Simulation summary

Crystal; Space group; System; Theory; Remark; Result; lab value
Hf5Ga2C3; R-3m; at 8 GPa; DFT (PBEsol); -; cell volume per atom 14.5 Å3/atom; -
Fr2CuAgTiS4; C222; -; DFT (PBEsol); -; ΔHf -1.05 eV atom⁻¹; -
ordered In0.5Ga0.5P0.75As0.25; Cmm2, no. 35; -; MS1; -; cell volume per atom 23.8 Å3/atom; -
ScAl2N3; Imm2, no. 44; -; DFT (PBEsol); -; incompressibility 180 GPa; -
ordered Cd0.4Hg0.6S0.2Te0.8; Cm, no. 8; -; DFT-LDA; -; cell volume per atom 31.7 Å3/atom; -
Ga4AsBi3; P-43m, no. 215; -; HSE06 hybrid DFT; without LO-TO splitting; top zone-centre optical mode 217 1/cm; -
Ir2Rh2Cu; Cm, no. 8; pressurized to 20 GPa; PET-OMAD-S (machine-learned potential); -; lowest q = 0 optical phonon frequency ν_opt (minus sign if imaginary) 167.4 1/cm; -
Rb2HgF6; Fm-3m; -; PET-MAD-S 1.6 (machine-learned potential); -; cell volume per atom 18.1 Å3/atom; -
ordered Hg0.25Zn0.75Te; Cm, no. 8; -; PET-OMAD-S (machine-learned potential); -; θD from the mean sound velocity 185.7 K; -
Ge7C9; P3m1; -; DFT (PBEsol); without LO-TO splitting; top zone-centre optical mode 958 1/cm; -
Ti3TaGa2N2; P3m1, no. 156; -; MACE-MPA-0 (machine-learned potential); without LO-TO splitting; top zone-centre optical mode 504 1/cm; -
Ga2S3; R-3c, no. 167; -; vdW-DF; -; calculated E_gap 0.00 eV; Ga2S3 (Cc): band gap = 3.2 eV
Zn2Sb2O7; C2/m, no. 12; -; r2SCAN meta-GGA; -; average nearest-neighbor distance around Zn (CN = 6) 2.232 Å; -
TiZnBi; I4/mmm, no. 139; -; DFT (PBEsol); -; cell volume per atom 19.8 Å3/atom; -
RhSn; P6_3/mmc, no. 194; -; SCAN; -; cell volume per atom 18.9 Å3/atom; RhSn (P213): volume = 16.92 Å³/atom (diffraction)
NaLiCdO2; C2/m, no. 12; +2.25% (001) biaxial strain; r2SCAN meta-GGA; -; "E_strained − E_unstrained 5.027 meV atom⁻¹; mean in-plane stress (negative in compression) 2.711 GPa"; -